Simulation summary

* orthorhombic NbTi₃O₈ (space group Pmm2): DFT-PBEsol energy of formation -2.95 eV per atom
* orthorhombic RuTe₂: DFT-PBEsol energy of formation -0.35 eV per atom [experimental value: RuTe2 (Pa-3): formation enthalpy = -121.1 kJ/mol (powder, 298.15 K, Knudsen effusion mass spectrometry at 860-1030 K)]
* orthorhombic IrAgCu₂ (space group Pmm2): PET-OMat-S (machine-learned potential) energy of formation 0.24 eV per atom
* orthorhombic GeSiO₄ (space group C222₁): DFT-PBEsol energy of formation -2.23 eV per atom
* tetragonal BaSnZr₂O₆ (space group P4/mmm): SevenNet-l3i5 (machine-learned potential) energy of formation -2.74 eV per atom
* monoclinic MgBi₂SnO₆ (space group Cm): r2SCAN+rVV10 (remark: doubtful: it includes the strain energy of another functional's geometry) energy of formation -1.80 eV per atom
* monoclinic Sc₃InO₆ (space group Pc): SevenNet-0+D3(BJ) (machine-learned potential) energy of formation -3.13 eV per atom
* trigonal In₄Se₃S (space group P3m1): rev-vdW-DF2 energy of formation -0.53 eV per atom
* MgNiO2 (space group P-3m1): DFT-PBE (remark: doubtful) energy of formation -1.62 eV per atom
* orthorhombic Zn₂Hg₂SeSTe₂ (space group Pmm2): PBE+D3(BJ) energy of formation -0.33 eV per atom
* tetragonal In₂GaP₂Sb (space group I4mm): DFT-PBE energy of formation 0.12 eV per atom
* monoclinic Co₂Ni (space group Cm): vdW-DF-cx (remark: doubtful: it includes the strain energy of another functional's geometry) energy of formation 0.00 eV per atom
* hexagonal TaCu (space group P-6m2): DFT (r2SCAN) energy of formation 0.29 eV per atom
* monoclinic Mg₄CuGaO₆ (space group P2/m): RPBE (remark: doubtful: it includes the strain energy of another functional's geometry) energy of formation -1.90 eV per atom
* GaBiO4 (space group P3121): DFT-PBE energy of formation -1.04 eV per atom
* orthorhombic TiSi₂O₆ (space group C222): PW91 (remark: doubtful: it includes the strain energy of another functional's geometry) energy of formation -2.88 eV per atom
* tetragonal LaOBiS₂: r2SCAN+rVV10 energy of formation -2.03 eV per atom
* tetragonal ScGaAl₂N₄ (space group P-42m): rVV10 (remark: doubtful: it includes the strain energy of another functional's geometry) energy of formation -1.23 eV per atom
* rhombohedral ScAlN₂ (space group R-3m), ordered, space group R-3m, 38% unlike pairs: rev-vdW-DF2 (remark: doubtful: it includes the strain energy of another functional's geometry) energy of formation -1.75 eV per atom
* tetragonal HfSnO₄ (space group I4₁md): DFT-PBE energy of formation -2.50 eV per atom
* CaIrO3-type Ga2O3 (space group Cmcm): PBEsol+D3(BJ) (remark: doubtful: it includes the strain energy of another functional's geometry) energy of formation -1.77 eV per atom [experimental value: Ga2O3 (monoclinic, C2/m): formation enthalpy = -1089.1 kJ/mol, or -2.2576 eV/atom (298 K)]
* rhombohedral Sn₂Pb₃Si₃ (space group R3m): DFT-PBE (remark: doubtful: it includes the strain energy of another functional's geometry) energy of formation 0.27 eV per atom
* tetragonal KCdAs (space group P4/nmm): DFT (LDA) (remark: doubtful: it includes the strain energy of another functional's geometry) energy of formation -0.45 eV per atom
* monoclinic Ta₃Se₄ (space group C2/m): DFT-PBE energy of formation -0.64 eV per atom